Calculations on NiCoSi2 (P2_1, monoclinic) with DFT (PBE) yield a V/N of 11.1 Å^3/atom.

With DFT (PBE), we obtain for BaSrHf2O6 (P4/mmm, tetragonal) (-1% uniaxial strain along [001]) a V/N of 14.4 Å^3/atom.

Calculations on NaAg3Li4S4 (P-43m, cubic) with DFT (PBE) yield a calculated smallest valence-to-conduction band gap at the same k-point of 1.050 eV.

Calculations on SnGe (P3m1, trigonal) with PET-OMat-S (machine-learned potential) yield a bulk modulus of 42 GPa.

Calculations on Sr2TiRuO6 (P4/mmm, tetragonal) (on the lattice of Sr2HfRuO6) with DFT (PBEsol) yield a magnetic moment per atom of 0.09 μB per atom.

With DFT (PBE), we obtain for TaTiCo6Al4 (Pmm2, orthorhombic) (-1.5% biaxial strain in the (001) plane) a V/N of 12.3 Å^3/atom.

Experimentally, LaAlO3 (perovskite, R-3c) has a formation enthalpy of -1801.6 kJ/mol (298 K). With DFT (PBEsol), we obtain for LaAlO3 (P3m1) (remark: doubtful: it includes the strain energy of another functional's geometry) a formation enthalpy of -2.84 eV atom⁻¹.

With GW (G0W0@PBE), we obtain for Cs2PdI6 (I4/mmm, tetragonal) (+1% biaxial strain in the (001) plane) a calculated smallest valence-to-conduction band gap at the same k-point of 0.959 eV.

Calculations on Mn4Fe3AgO12 (Im-3, cubic) with r2SCAN meta-GGA yield a maximum local spin moment of 4.040 μB.

When MgCr2O4 (I41/amd) is measured, the ordered moment is 1.94 μB (for Cr, neutron diffraction). Calculations on MgCr2O4 (I41/amd) with PBE+U yield a maximum local spin moment of 2.930 μB.

Experiment gives CsCl (Fm-3m) at ambient pressure a volume of 43.24 Å³/atom (diffraction). Calculations on rock-salt CsCl (at 2 GPa) with PET-MAD-S 1.6+D3(BJ) (machine-learned potential) yield a V/N of 37.7 Å^3/atom.

With rev-vdW-DF2, we obtain for Sr2Pb2O3S (Fmm2) (-0.8% biaxial strain in the (001) plane) a cell parameter a of 7.626 Å, a b of 10.42 Å, a cell parameter along the c axis of 8.500 Å, a calculated density of 6.587 g cm⁻³, a mean NN distance of 2.451 Å and a minimum first-shell coordination distance d_min of S of 2.839 Å.

With DFT (PBE), we obtain for KNaO (F-43m) (at 10 GPa) a calculated band gap of 2.33 eV.

With optB88-vdW, we obtain for GaAlC (F-43m, cubic) a formation enthalpy of 0.92 eV atom⁻¹.

Calculations on KIn2CP (P4mm) (-0.75% biaxial strain in the (110) plane) with MACE-MPA-0 (machine-learned potential) yield a strain energy Es of 0.577 meV atom⁻¹ and an average in-plane stress (σxx + σyy)/2 (tensile > 0) of -0.444 GPa.

In experiments on unstrained CrTe (NiAs type, P63/mmc), the ordered moment is 2.45 μB (for Cr). Calculations on NiAs-type CrTe (P63/mmc) (+2% uniaxial strain along [11-20], other dimensions held) with DFT (PBEsol) yield a DOS within ~0.2 eV of EF of 0.719 states/eV per atom, a mean Fermi velocity ⟨vF⟩ of 3.751 10⁵ m/s, an electron spin polarization in an energy window around EF of 44.67 %, a maximum local spin moment of 3.235 μB, a strain energy Es of 2.981 meV atom⁻¹ and a σ (uniaxial, tension positive) of 2.060 GPa.